| Compound | Symmetry | Case | Theory | Remark | Result | experimental value |
|---|---|---|---|---|---|---|
| MgBi<sub>2</sub>Te<sub>4</sub> | R-3m, rhombohedral | 2D sheet, 1-layer-thick film | PET-OMat-S+D3(BJ) (machine-learned potential) | - | formation energy -0.34 eV per atom | - |
| ordered Hf<sub>0.25</sub>Zr<sub>0.75</sub>N | P4/mmm, tetragonal | substitutional F on the N site (F<sub>N</sub>) (next to 6 Zr), on 1 of 16 sublattice sites | HSE06 | - | substitution energy 0.78 eV | - |
| CsVO3 | Pbcm | (010) surface, 18.2 Å film | HSE06 | - | theoretical band gap 4.47 eV | bulk CsVO3 (Pbcm): band gap = 3.1 eV (powder, 295 K, diffuse reflectance) |
| Ba2Sn3O8 | C2/m | (110) surface, 5.7 Å film | LDA | - | ionization energy 5.15 eV | - |
| Bi4Se4TeS | C2/m | - | rev-vdW-DF2 | - | formation energy -0.35 eV per atom | - |
| (100)-oriented Ba<sub>2</sub>CaS<sub>3</sub> surface | Immm, orthorhombic | slab thickness = 4.3 Å | PBEsol | - | ionization energy 4.07 eV | - |
| CaRhAsF | P4/nmm, tetragonal | neutral vacant Ca site (Va<sub>Ca</sub>), cell size N<sub>atoms</sub> = 32 | HSE12 | - | density of states within about 0.4 eV of the Fermi level 0.227 states/eV per atom | - |
| vanadium aluminum carbide (V<sub>2</sub>AlC) | R3m, rhombohedral | - | r²SCAN+D3(BJ)-ATM | - | density of states within about 0.2 eV of the Fermi level 0.521 states/eV per atom; mean Fermi velocity 3.374 10⁵ m/s | - |
| Hf<sub>2</sub>MnIr | Fm-3m, cubic | neutral vacant Mn site (Va<sub>Mn</sub>), cell size N<sub>atoms</sub> = 32 | r2SCAN | - | mean outward shift of the defect site's first shell of neighbours -0.025 Å; largest shift of a host atom 0.025 Å | - |
| W<sub>3</sub>MoS<sub>6</sub>Se<sub>2</sub> | P-6m2, hexagonal | neutral antisite Se on the S sublattice (Se<sub>S</sub>) (site 3 of 3), pure-element reservoirs, 36-atom supercell | LDA | doubtful: it includes the strain energy of another functional's geometry | formation energy 0.73 eV | - |
| Mn<sub>2</sub>Fe<sub>2</sub>PdNi<sub>3</sub> | P4/mmm, tetragonal | - | PBEsol | - | volume 11.9 Å³ per atom | - |
| CsRbTlSb | Imm2 | (100) surface, 4.6 Å film | PBEsol | - | ionization energy 2.09 eV | - |